Computed values

According to the study of doping limits (r2SCAN, against HSE06's band edges), BeCdS2 (I-42d, tetragonal) has a n-type doping limit below the conduction-band bottom of 0.428 eV and a p-type doping limit above the valence-band top of -0.13 eV.
At the DFT-r2SCAN level, SrMnSi2 (Cmcm) shows a bulk modulus of 64 GPa.
At the DFT-r2SCAN level, the (40-3) surface of RuNb4Ta4 (C2/m, monoclinic) shows a surface energy of 2.5 J/m².
At the DFT-r2SCAN level, NiCoSi4 (P4/mmm, tetragonal) shows a formation energy of -0.4 eV per atom.
At the DFT-r2SCAN level, Ga9Ru3La2 (Cmcm, orthorhombic) shows an energy of the cheapest swap of two unlike atoms of 1.20 eV.
According to DFT-r2SCAN, a neutral Al vacancy in AlTa2C MAX phase (P63/mmc, hexagonal) has a change of the net moment by a vacancy of 0.00 μB.
According to r2SCAN, against HSE06's band edges, Ti on Hf's site in HfZrO4 (P21/c) has a defect's donor level, below the conduction-band bottom of 4.77 eV, a defect's acceptor level, above the valence-band top of 3.82 eV and a defect's deepest level, from the nearer band edge of 1.55 eV.
According to DFT-PBEsol, Pd7Se2 (P21/c) has a net magnetic moment of 0.0 μB per atom.
At the DFT-r2SCAN level, AlY4Se2 (R-3m, rhombohedral) shows a volume of 27 Å³ per atom.
According to DFT-r2SCAN, Pt5AgS8 (F-43m, cubic) has a formation energy of -0.4 eV per atom.
According to r2SCAN+rVV10, the (331) surface of antifluorite Li2Se has a surface energy of 0.5 J/m².
According to r2SCAN+rVV10, a neutral Se vacancy in GaCdSbSe (Pca21, orthorhombic) has a change of the net moment by a vacancy of 0.00 μB.
At the r2SCAN+rVV10 level, the (001) surface of InTe2 (Cmcm, orthorhombic) shows a surface energy of 0.4 J/m².
According to r2SCAN+rVV10, the (24-61) surface of PN5S3F2 (R3m, rhombohedral) has a surface energy of 0.2 J/m².
At the DFT-r2SCAN level, CuPd2Ta (Pmmn, orthorhombic) shows a bulk modulus of 216 GPa.
According to DFT-r2SCAN, Sc3MgC4 (Immm) has a bulk modulus of 146 GPa.
According to DFT-r2SCAN, Ga9Rh3La2 (C2/c, monoclinic) has a volume of 17 Å³ per atom.
At the DFT-r2SCAN level, the (110) surface of Au4Pd4Zr (I4/mmm, tetragonal) shows an adsorption energy of whole H2S in r2SCAN of -0.46 eV.
At the r2SCAN+rVV10 level, the (11-20) surface of In2Yb (P63/mmc, hexagonal) shows a work function of 4.2 eV.
At the DFT-r2SCAN level, a neutral N vacancy in IrLaSiN (P4/nmm, tetragonal) shows a change of the net moment by a vacancy of 0.00 μB.
At the the study of a defect (r2SCAN, against HSE06's band edges) level, Pd replacing Hf in Hf2CN4 (P-3m1, trigonal) shows a defect's formation energy in mid-gap, under the growth that favours it of 3.87 eV.
At the DFT-r2SCAN level, Sn2Ti5C3 (R-3m, rhombohedral) shows a net magnetic moment of 0.0 μB per atom.
At the DFT-r2SCAN level, Pr3SbO7 (Cmcm, orthorhombic) shows a density of 6.73 g/cm³ and an energy above competing phases of -69 meV/atom.
At the DFT-r2SCAN level, LuTiGe (P4/nmm) shows a volume of 20 Å³ per atom.
At the DFT-r2SCAN level, Mo6Y35LuO72 (P1, triclinic) shows a density of 5.43 g/cm³, an energy above competing phases of 1 meV/atom and a cohesive energy of 6.95 eV/atom.
At the DFT-r2SCAN level, Bi2CoTm6 (P-62m, hexagonal) (remark: 4f moments left out) shows a net magnetic moment of 0.3 μB per atom.
According to DFT-r2SCAN, Pt2Zr4N (Fd-3m, cubic) has a surface energy of the lowest termination of the easiest face at the N-rich limit of 1.89 J/m² and a work function of the lowest termination of the easiest face at the N-rich limit of 2.97 eV.
According to DFT-r2SCAN, Sr4NaB3N6 (Im-3m, cubic) has a density of 3.81 g/cm³, an energy above competing phases of -61 meV/atom and a cohesive energy of 5.22 eV/atom. When Sr4NaB3N6 (Im-3m) is measured, the density is 3.754 g/cm³ (cubic, calculated from X-ray cell).
According to DFT-r2SCAN, the (001) surface of PtTi2N (Cmcm, orthorhombic) has a work function of 4.0 eV.
According to DFT-r2SCAN, NaAu3Ge (Pa-3) has a volume of 19 Å³ per atom. Measurements on it find a volume of 18.35 Å³/atom (diffraction).
At the LDA against the same mixture relaxed again level, melilite-type ZnCa2Si2O7 (compare: mixture) shows an energy in LDA above the mixture of its competing phases of 14 meV per atom.
According to DFT-r2SCAN, the (001) surface of tetragonal WBaO4 has an ionization potential of 7.2 eV.